DFT results

La2AgGa3 in No. 156 (under an applied pressure of 1.5 GPa) was studied in HSE06, where its density of states N(E) averaged over approximately E_F ± 0.2 eV equals 0.153 states/eV per atom.
CsRbKBi in No. 216 was studied in r2SCAN (remark: without LO-TO splitting), where its highest-frequency Γ mode without LO–TO splitting equals 93 cm-1.
ordered MgSe0.25Te0.75 in No. 160 was studied in r2SCAN, where its E_f equals -1.14 eV atom⁻¹.
Within r2SCAN, sodium indium tungstate in No. 164 is found to have an E_f of -2.20 eV atom⁻¹.
Within MACE-MPA-0 (machine-learned potential), MoPtO4 in I41md is found to have a shear modulus (VRH average) of 70.06 GPa, a Young's modulus (Voigt–Reuss–Hill average) of 188.7 GPa, an elastic stiffness c11 of 353.6 GPa, an elastic stiffness c12 of 65.99 GPa, an elastic stiffness c13 of 158.1 GPa and an elastic stiffness c33 of 414.5 GPa.
strontium gallate in No. 5 was studied in MACE-MPA-0 (machine-learned potential) (remark: without LO-TO splitting), where its highest-frequency Γ mode without LO–TO splitting equals 726 cm-1.
Within optPBE-vdW, ordered PtSe1.5Te0.5 in No. 156 is found to have a frequency of the lowest Γ-point optical mode (negative values denote imaginary frequencies) of 29.05 cm-1.
Within r2SCAN, Mn3HgSe2Te2 in No. 156 (remark: not the ground state) is found to have an average volume per atom of 29.7 A^3/atom.
Li2Ga2Se3S in No. 5 was studied in HSE06, where its D_calc equals 3.893 g/cm^3, its mean nearest-neighbour (NN) spacing equals 2.376 Å, its unit-cell edge length a equals 12.11 Å, its unit-cell edge length b equals 5.828 Å, its unit-cell edge length c equals 5.764 Å and its conventional unit cell angle β equals 117.7 deg.
Within PBEsol, V2Al3 in No. 12 (uniaxial strain ε = +1% along [001]) is found to have an average volume per atom of 14.3 A^3/atom.
delafossite silver aluminate in No. 166 (+1.5% biaxial strain parallel to (10-10), zero out-of-plane strain) was studied in GW (G₀W₀@HSE06), where its computed electronic band gap equals 3.07 eV. In experiments on unstrained AgAlO2 (3-layer polytype, R-3m), the band gap is 3.2 eV (powder, diffuse reflectance).
Mg5TiAl2 in No. 21 was studied in MACE-MPA-0 (machine-learned potential), where its isotropic aggregate V_S equals 3.286 km s⁻¹ and its Debye characteristic temperature from elastic data equals 403.3 K.
Within PET-OMat-S (machine-learned potential), MnAlH6 in No. 148 is found to have a shear modulus (VRH average) of 29.86 GPa, a Young's modulus (Voigt–Reuss–Hill average) of 59.82 GPa, an elastic stiffness c11 of 55.66 GPa, an elastic stiffness c12 of -2.89 GPa, an elastic stiffness c13 of 5.35 GPa and an elastic stiffness c33 of 53.28 GPa.
Within PET-OMat-S (machine-learned potential), Ni2SiO4 in Fd-3m (+3% biaxial strain in the (111) plane) is found to have an energy relative to the unstrained structure of 18.65 meV/atom and a mean in-plane stress (negative in compression) of 10.06 GPa.
Within r2SCAN, ZnIn3AsTe4 in P1 is found to have an effective mass of electrons of 0.10 m0.
Within PET-OMat-S (machine-learned potential), FeCoPt2 in No. 123 is found to have a max. Γ phonon freq. (computed cell) of 267.4 cm-1.